First-principles data

LDA gives GePb<sub>2</sub>Sn<sub>2</sub> (Imm2, orthorhombic) a volume of 34.1 Å³/atom.
When ZnSe (P63mc) is measured, the volume is 22.39 Å³/atom (diffraction). Stillinger-Weber (force field) gives wurtzite zinc monoselenide (P6<sub>3</sub>mc, hexagonal) a volume of 22.8 Å³/atom.
As measured, Ta5Si3 (I4/mcm) has a volume of 15.44 Å³/atom (diffraction). GGA-PBEsol predicts that alpha-Ta5Si3 (I4/mcm) (started as I4/mcm) has a volume of 15.6 Å³/atom.
LDA predicts that AsSb<sub>3</sub> (Cm, monoclinic) ((100)-plane biaxial strain: -1%) has a volume of 27.0 Å³/atom.
r²SCAN predicts that Cd<sub>2</sub>SSe<sub>2</sub>Zn (Cm, monoclinic) ((100)-plane biaxial strain: +2%) has a volume of 26.0 Å³/atom.
rigid-ion Morse (force field) predicts that MgO<sub>2</sub>Zn (Cm, monoclinic) has a volume of 9.3 Å³/atom.
GGA-PBEsol predicts that Fe<sub>2</sub>Ni<sub>3</sub>Pt<sub>3</sub> (Pmm2, orthorhombic) ((001)-plane biaxial strain: +0.8%) has a volume of 12.7 Å³/atom.
PET-OMat-S (machine-learned potential) gives Ge<sub>2</sub>Ru<sub>6</sub>Si (P-6, hexagonal) a volume of 14.3 Å³/atom.
GGA-PBEsol gives cobalt diantimonide (Pnnm, orthorhombic) a volume of 19.6 Å³/atom.
SevenNet-l3i5 (machine-learned potential) predicts that HfO<sub>6</sub>Sr<sub>2</sub>Zr (P4/mmm, tetragonal) has a volume of 14.5 Å³/atom.
GGA-PBEsol gives As<sub>2</sub>In<sub>3</sub>P (P3m1, trigonal) a volume of 27.2 Å³/atom.
Experimentally, Li3P (P63/mmc) has a volume of 14.63 Å³/atom (167 K, diffraction). PET-OMat-S+D3(BJ) (machine-learned potential) predicts that hexagonal Li3P (P63/mmc) has a volume of 13.4 Å³/atom.
GGA-PBEsol predicts that CCr<sub>3</sub>Hf<sub>2</sub>N<sub>4</sub> (R-3m, rhombohedral) has a volume of 9.8 Å³/atom.
MACE-MPA-0+D3(BJ) (machine-learned potential) predicts that Ba2GdSbO6 (Fm-3m) has a volume of 15.4 Å³/atom.
GGA-PBE gives Ni<sub>4</sub>Si<sub>7</sub>V<sub>4</sub> (I4/mmm, tetragonal) a volume of 12.3 Å³/atom.
GGA-PBE predicts that NbNiV (Amm2, orthorhombic) has a volume of 14.1 Å³/atom.